First-principles data

formula & space group & system & functional & remark & result & measured \\
\hline
monoclinic K$_3$VO$_3$ & C2/m & - & r2SCAN+U & - & density ρ 2.85 g cm⁻³; energy relative to the most stable decomposition products 107 meV/atom & - \\
orthorhombic Sc$_2$O$_3$ & Amm2 & - & r2SCAN meta-GGA & without LO-TO splitting & highest optical phonon frequency at Γ 642 1/cm & Sc2O3 (Ia-3): highest zone-centre phonon 669 cm⁻¹ (powder, Raman) \\
trigonal InGeS(0001) slab & P$\bar{3}$m1 & - & r2SCAN+rVV10 & - & surface energy per unit area 0.13 J m⁻² & - \\
Gd5Sc3O12 & P-1 & - & r2SCAN meta-GGA & the magnetic order is undecided & magnetic moment per atom 0.35 μ_B/atom & - \\
Zn3Al & P-6m2 & - & r2SCAN meta-GGA & - & density ρ 6.21 g cm⁻³; E$_{coh}$ 1.94 eV per atom; N(E$_F$) 0.355 per eV per atom & - \\
Cs2BaPbCl6 & P21/c & - & r2SCAN+rVV10 & - & energy relative to the most stable decomposition products 46 meV/atom & - \\
orthorhombic NaGeB$_3$ & Pnnm & - & r2SCAN meta-GGA & - & theoretical band gap E$_g$ 2.62 eV & - \\
cubic perovskite BaMoO$_3$ & Pm$\bar{3}$m & - & r2SCAN+rVV10 & - & V/N 13.2 Å^3/atom & - \\
trigonal Al$_{35}$Si$_2$Sb$_{35}$ & P31m & - & r2SCAN+rVV10 & - & E$_{form}$ -0.20 eV per atom & - \\
tetragonal PdSe & P4$_2$/m & temperature: 300, grain: 50 & Boltzmann equation in r2SCAN & - & average phonon linewidth-to-frequency ratio at 300 K from the Boltzmann transport equation with r2SCAN 0.60 %; fractional contribution of intermode tunnelling to κ$_{ph}$ at T = 300 K from the phonon Boltzmann equation in r2SCAN 1.82 % & - \\
tetragonal IrTaO$_4$ & P$\bar{4}$2$_1$m & - & r2SCAN meta-GGA & - & V/N 11.3 Å^3/atom & - \\
monoclinic Rb$_3$Ag & P2$_1$/m & - & linear response in PBEsol & - & electron-phonon coupling strength 0.17 & - \\
rhombohedral Ba$_3$La$_4$O$_9$(01$\bar{1}$2) slab & R3 & - & r2SCAN meta-GGA & perhaps lowered by a distortion & surface energy per unit area 0.72 J m⁻² & - \\
tetragonal Os$_2$TiAl(112) slab & P4/mmm & - & r2SCAN meta-GGA & - & surface energy per unit area 3.07 J m⁻² & - \\
trigonal GaGeCN & P3m1 & temperature: 300 & r2SCAN meta-GGA & - & κ$_{ph}$ ∥ c (300 K, BTE, r2SCAN) 166.43 W/(m·K) & - \\
tetragonal MgTi$_4$N$_5$ & I4/m & - & GGA-PBEsol & - & magnetic moment per atom 0.00 μ_B/atom & - \\
tetragonal BiCuOS & P4/nmm & - & r2SCAN+rVV10 with the gap of HSE06, with independent particles & - & extinction coefficient k of the film at 248 nm 1.50; Re(ñ) of the film at 248 nm 2.62 & - \\
cubic LiVRuSi & F$\bar{4}$3m & - & HSE06 hybrid DFT & - & theoretical E$_g$ (direct) 1.47 eV & - \\
trigonal KTaSb$_2$O$_6$ & P$\bar{3}$m1 & - & r2SCAN meta-GGA & - & density ρ 4.69 g cm⁻³; energy relative to the most stable decomposition products 142 meV/atom; E$_{coh}$ 5.12 eV per atom & - \\
trigonal BiGe$_2$O$_6$ & P$\bar{3}$1m & - & r2SCAN+rVV10 & - & magnetic moment per atom 0.00 μ_B/atom & - \\
cubic PbBi$_2$Si$_3$O$_9$(TeO$_3$) & P2$_1$3 & (100) facet & r2SCAN meta-GGA & - & ionization energy 6.21 eV & - \\
monoclinic Y$_3$ScSi$_4$O$_{14}$ & P2 & temperature: 300 & r2SCAN meta-GGA & - & κ$_{ph}$ ∥ c (300 K, BTE, r2SCAN) 6.90 W/(m·K) & - \\
rhombohedral AgAuPa$_2$N$_4$ & R$\bar{3}$m & - & HSE06 hybrid DFT & - & V/N 16.9 Å^3/atom & - \\
orthorhombic ScGe & Pnma & spin-orbit: if heavy & linear response in r2SCAN & - & electron-phonon coupling strength 0.24 & - \\